- ZrTi2N3 (space group P2/m), +2.4% [010] uniaxial strain: DFT (PBEsol) longest distance from Ti to its first shell of neighbours 2.217 Å, mean transverse strain -0.612 %
- cubic STO, external pressure of 6 GPa: PET-OMat-S (machine-learned potential) volume 11.9 Å³/atom; vs expt.: SrTiO3 (Pm-3m) at ambient pressure: volume 11.91 Å³/atom (diffraction)
- GeZnTe2 (space group I4/mcm): DFT (PBEsol) density of states within about 0.2 eV of the Fermi level 0.401 states/eV per atom
- CdZnTe2 (space group P-4m2): MACE-MPA-0+D3(BJ) (machine-learned potential) volume 31.7 Å³/atom